Calculated properties

PbCa4Te5 (I4/mmm, No. 139), +5.4% shear, axes [100] and [001] by r2SCAN -> calculated bandgap energy 1.6 eV
Ga2In2S3Se (Cm, No. 8) by HSE12s -> calculated bandgap energy 1.9 eV
NbMoAl (Imma) by HSE06 -> calculated bandgap energy 0.0 eV
Cs3Ag2Cl2Br3 (I4/mmm), -1% uniaxial strain along [110] by DD-r²SCANH+SOC -> calculated bandgap energy 5.4 eV
Cd5Se2Te3 (I-4m2, No. 119) by PBEsol -> calculated bandgap energy 0.4 eV [measured: CdSe0.4Te0.6 (alloy): band gap 1.32 eV (minimum of gap versus composition)]
MgLiKO2 (C2/m, No. 12) by r2SCAN -> calculated bandgap energy 4.2 eV
SnI2 (P3m1), +3.38% shear strain between [0001] and [1-100] by DD-RSH-CAM -> calculated bandgap energy 2.6 eV [measured: SnI2 (C2/m): optical gap 2.57 eV (the direct exciton band, at 13 K, by polarised reflectivity, on a single crystal)]
GaInHf2 (Amm2, No. 38) by r2SCAN -> calculated bandgap energy 0.0 eV
GaHf2C (R-3m, No. 166), uniaxial strain ∥ [11-20]: +1.5%, transverse dimensions constant by LDA -> calculated bandgap energy 0.0 eV
Ga5N4As (I-4m2, No. 119), same cell size and shape as Al5N4As by HSE06 -> calculated bandgap energy 0.0 eV
TaRu (Pmmn), on the lattice of MoRu by HSEsol -> calculated bandgap energy 0.0 eV
RuLaSrBaO6 (R3, No. 146), under uniaxial strain of +3% in the [11-20] direction by HSE06 (remark: not the ground state) -> calculated bandgap energy 2.3 eV
TaAs (Immm) by r2SCAN -> calculated bandgap energy 0.0 eV
CaRbCsCl4 (I4mm, No. 107), +1.2% isotropic strain within the (001) plane by HSE06 -> calculated bandgap energy 6.3 eV
CaClI (P3m1, No. 156) by HSE06 -> calculated bandgap energy 5.0 eV
Sn2Ge2STe3 (R3m, No. 160), +1.5% isotropic strain within the (0001) plane by PBE0 -> calculated bandgap energy 1.2 eV